First-principles data

Compound	Space group	System	Theory	Remark	Result
Cu4GeP8 (101)	I41/a	-	r2SCAN+rVV10	-	surface energy per unit area 1.03 J m⁻²
Y5Fe2Te2	Cmcm	-	r2SCAN meta-GGA	-	incompressibility 60 GPa
MgHfAu4	C2/m	-	r2SCAN meta-GGA	-	ΔEf -0.58 eV atom⁻¹
Ca2Ge (011)	Pnma	-	r2SCAN+rVV10	-	surface energy per unit area 0.90 J m⁻²
GeAs4Se8	F-43m	-	G0W0 with spin-orbit coupling	-	calculated bandgap energy 0.91 eV
BaCaAlO3Cl	P4/nmm	-	r2SCAN meta-GGA	-	atomic volume 15.1 Å^3/atom
Li3Ni4SbO8	C2/m	-	r2SCAN+U	-	mass per unit volume 5.60 g/cm³; energy relative to the most stable decomposition products 38 meV per atom
Pr2CoSn4	Amm2	-	r2SCAN+rVV10	4f moments left out	total magnetic moment per atom 0.00 μB per atom
MgRh3	Pm-3m	-	r2SCAN meta-GGA	-	mass per unit volume 9.74 g/cm³; energy relative to the most stable decomposition products 71 meV per atom; cohesive energy 4.70 eV atom⁻¹; DOS at the Fermi level 1.03 per eV per atom
Hf3ZnN	Cmcm	C interstitial	r2SCAN meta-GGA	-	single-atom carbon binding energy in the host 0.06 eV; ΔV on adding one C atom 6.3 Å³; change in total magnetic moment of the cell on adding one C atom 0.00 μB
Sr3Ga2O6	R3c	-	r2SCAN meta-GGA	-	ΔEf -2.65 eV atom⁻¹
La3Sb2S	P-3m1	-	r2SCAN+rVV10	-	elastic shear modulus 37 GPa; modulus of elasticity in tension 92 GPa
brucite (Mg(OH)2)	-	-	a hybrid's calculation of manganese's light (HSE06 ΔSCF on r2SCAN+U's structure, scaled to measurement)	-	Mn²⁺ photoluminescence (PL) energy 1.526 eV
wurtzite MgTe	P63mc	(11-20) surface	r2SCAN meta-GGA	-	surface energy per unit area 0.35 J m⁻²
Zr5C3As2	R-3m	-	DFT (PBEsol)	-	incompressibility 183 GPa
SrMg2N2	P-3m1	-	HSE06 hybrid DFT	-	calculated bandgap energy 2.96 eV
Ca3Al3SbSi2O14	P321	H interstitial	derived from the study of a defect (r2SCAN, against HSE06's band edges), and from the study of self-trapping (r2SCAN, with the carrier's self-interaction removed)	-	ΔE for replacing h⁺ with H⁺ -1.29 eV
Cu2BeGeS4	I-4	neutral S monovacancy	r2SCAN meta-GGA	-	ΔM_tot per vacancy 0.00 μB
Sc4C2I5	C2/m	-	r2SCAN+rVV10	-	largest site-resolved magnetic moment 0.20 μB; saturation magnetization 0.00 T; absolute spin polarisation at the Fermi level 0.00 %; energy of the lowest non-ferromagnetic order relative to the ferromagnetic state -12 meV per magnetic atom
LiBaSrReN4	P21/m	NSP calculation	r2SCAN meta-GGA	-	mass per unit volume 6.02 g/cm³; cohesive energy 4.97 eV atom⁻¹
CrCu48Sn15	Fmm2	-	r2SCAN meta-GGA	the magnetic order is undecided	total magnetic moment per atom 0.00 μB per atom
Y3AgS	Pnma	neutral Ag monovacancy	r2SCAN meta-GGA	-	ΔM_tot per vacancy 0.00 μB
Rb2HgSnS4 (110)	C2	-	r2SCAN meta-GGA	-	surface energy per unit area 0.22 J m⁻²
Tl2ThTe3	C2/m	-	r2SCAN meta-GGA	-	mass per unit volume 7.45 g/cm³; energy relative to the most stable decomposition products -39 meV per atom; cohesive energy 3.78 eV atom⁻¹
AgMg2GaSe4 (110)	I-42m	-	G0W0 from r2SCAN, with the vacuum from r2SCAN	-	ionization energy (G0W0) 7.16 eV; EA (G0W0) 4.21 eV
Cd2SnSiP4	I-4	substitutional Na on the Cd site	r2SCAN, against HSE06's band edges	-	ionization energy of the deepest defect level, measured from the nearer band edge 0.20 eV; acceptor level above the VBM 0.20 eV; classical carrier capture barrier ΔEb 1.52 eV; acceptor-related emission peak energy 1.43 eV
Y2Mo4O15	P21/c	substitutional vanadium on the Y site	the study of a defect (r2SCAN, against HSE06's band edges)	-	E_form (mid-gap Fermi level, growth conditions favoring the defect) 1.68 eV
BiInTe	P21/m	-	r2SCAN+rVV10	-	total magnetic moment per atom 0.00 μB per atom
kagome-staircase Ni3V2O8 (110)	-	-	RPBE	-	H adsorption energy (RPBE) -0.79 eV; S adsorption energy (RPBE) 0.44 eV; RPBE adsorption energy difference E_ads(H) − E_ads(S) -1.22 eV
Sc4PtTe	Pnma	-	r2SCAN meta-GGA	-	mass per unit volume 6.36 g/cm³; energy relative to the most stable decomposition products 10 meV per atom; cohesive energy 4.98 eV atom⁻¹; DOS at the Fermi level 0.74 per eV per atom
ThOsB4	Cmmm	NSP calculation	r2SCAN+rVV10	-	atomic volume 11.0 Å^3/atom
Cd3ZnS4	Pmn21	-	r2SCAN meta-GGA	-	incompressibility 64 GPa